Calculated properties

Formula, Space group, System, Theory, Remark, Result, experiment
bismuth trisulfide, -, "freestanding sheet, parallel-stacked bilayer, S on top of Bi", DFT-LDA, -, ionization potential (IP) 6.29 eV, -
bcc niobium metal, -, -, GGA-PBEsol, -, mean atomic volume 17.4 Å^3/atom, volume = 17.98 Å³/atom (diffraction)
tungsten disulphide, -, "freestanding sheet, 180°-twisted bilayer, S-on-W stacking", HSE, -, electron affinity (EA) 3.73 eV, -
YLuO3, P3m1, 3 + 3 superlattice, GGA-PBE, -, mass per unit volume 7.837 g/cm³; ⟨d_NN⟩ 2.247 Å; lattice parameter along the a axis 3.618 Å; c-axis lattice parameter 17.49 Å; average bond length from Y to its 7 closest atoms 2.372 Å; average bond length from Lu to its 7 closest atoms 2.335 Å, -
Hf₂NbNiSi₄, Pm, -, GGA-PBE, -, mean atomic volume 15.7 Å^3/atom, -
MoSeTe, -, freestanding sheet, vdW-DF, doubtful, electron affinity (EA) 4.69 eV, -
SnGeSeS, Pm, 3:3 superlattice, GGA-PBE, -, mass per unit volume 5.122 g/cm³; lattice parameter along the a axis 7.012 Å; b 4.029 Å; c-axis lattice parameter 20.82 Å; β angle of the conventional unit cell 90.22 degrees; average bond length from S to its 6 closest atoms 2.884 Å, -
Fe₄CoNiPt₂, Pmmm, 2:2 superlattice, SevenNet-l3i5 (machine-learned potential), -, heat of formation -0.20 eV/atom, -
CdHgSSe, P222₁, 1:1 superlattice, r²SCAN, doubtful: the gap is so narrow that the bands may be inverted, orientationally averaged effective hole mass (harmonic average) 0.088 m_0, -
cubic SrHfO3, Pm-3m, -, GGA-PBEsol, -, mass per unit volume 7.591 g/cm³; ⟨d_NN⟩ 2.218 Å; lattice parameter along the a axis 4.096 Å; average bond length from Hf to its 6 closest atoms 2.048 Å, "a = 4.08 Å (E2_1 (perovskite type)); SrHfO3 (orthorhombic perovskite, Pnma): density = 7.6 g/cm³"
RbAu3PBr, P3m1, -, SevenNet-l3i5 (machine-learned potential), -, bulk modulus B_0 13 GPa, -
hcp nickel, -, -, MEAM (force field), -, mean atomic volume 10.9 Å^3/atom, Ni (Fm-3m): volume = 10.94 Å³/atom (diffraction)
gallium(II) selenide, -, "freestanding sheet, bilayer, 180° twist, Se on top of Se", r²SCAN+D3(BJ), -, theoretical smallest valence-to-conduction band gap at the same k-point 2.267 eV, -
gallium(II) sulfide, -, freestanding sheet, rev-vdW-DF2, -, ionization potential (IP) 6.45 eV, -
YTaSi2, Pmc21, -, GGA-PBEsol, -, theoretical electronic band gap 0.00 eV, -
Ti₄Ag₂LiCu, P4mm, 2:2 superlattice, MACE-MPA-0 (machine-learned potential), -, mean atomic volume 16.7 Å^3/atom, -
SnSiCS, -, "sheet, two layers, turned 180°, Sn over Sn", HSE03, doubtful, electron affinity (EA) 3.54 eV, -
CoPd, P-3m1, 3:3 superlattice, GGA-PBE, -, mass per unit volume 10.32 g/cm³; ⟨d_NN⟩ 2.558 Å; lattice parameter along the a axis 2.673 Å; c-axis lattice parameter 12.89 Å; average bond length from Pd to its 12 closest atoms 2.722 Å; average bond length from Co to its 12 closest atoms 2.599 Å, -
VCo₂Sn, Fm-3m, -, LDA (VWN), -, largest local spin magnetic moment μ_spin 0.902 μB, -
ZrNbN₂, P4/mmm, -, PET-OMAD-S (machine-learned potential), -, mean atomic volume 11.1 Å^3/atom, -
AlGaNAs, Pmm2, -, SCAN, -, electronic density of states near the Fermi level (within about 0.4 eV) 0.128 states/eV per atom, -
BiTeF, P6₃mc, -, rSCAN, -, mean atomic volume 27.8 Å^3/atom, -
Fe₄Co, I4/m, -, GGA-PBEsol, -, mean atomic volume 11.0 Å^3/atom, -
Cd2MgZnO4, P-4m2, 1 + 1 superlattice, GGA-PBEsol, -, mass per unit volume 5.688 g/cm³; ⟨d_NN⟩ 2.033 Å; lattice parameter along the a axis 3.368 Å; c-axis lattice parameter 9.742 Å; average bond length from Zn to its 4 closest atoms 1.982 Å; average bond length from Mg to its 4 closest atoms 1.986 Å, -
LaScTa2O8, I-4, -, SevenNet-l3i5 (machine-learned potential), -, elastic constant C11 172.3 GPa; elastic constant C12 159.8 GPa; elastic constant C13 83.13 GPa; elastic constant C33 169.2 GPa; elastic constant C44 11.98 GPa; maximum zone-centre vibrational frequency of the computational cell 787.2 1/cm, -
K2SeBr3Cl3, R-3m, 2 + 2 superlattice, r²SCAN, -, mean atomic volume 29.8 Å^3/atom, -
tin(IV) sulfide, -, "freestanding sheet, bilayer, parallel stacking, S above subsurface S", DFT-LDA, -, electron affinity (EA) 5.57 eV, -
Pb₂Sn₂SeSTe₂, P4/mmm, 2:2 superlattice, DFT-LDA, -, mass per unit volume 7.349 g/cm³; ⟨d_NN⟩ 3.028 Å; lattice parameter along the a axis 4.337 Å; c-axis lattice parameter 24.46 Å; average bond length from Se to its 6 closest atoms 3.088 Å; average bond length from S to its 6 closest atoms 3.039 Å, -
Ga₂SeS, -, "freestanding sheet, two monolayers stacked with a 180° twist, sulfur over hollow sites", PBE+D3(BJ), -, lattice parameter along the a axis 3.682 Å; ⟨d_NN⟩ 2.410 Å; thickness between the outermost atoms 12.51 Å; centre-to-centre interlayer spacing 7.787 Å, -
TaCrP₂, Imm2, -, GGA-PBEsol, doubtful: it includes the strain energy of another functional's geometry, heat of formation -0.67 eV/atom, -
MoSTe, -, "sheet, two layers, turned 180°, S over Te", DFT-LDA, doubtful, work function φ 3.52 eV, -
PbSnSTe, P4/mmm, -, PET-MAD-S 1.6 (machine-learned potential), -, heat of formation -0.38 eV/atom, -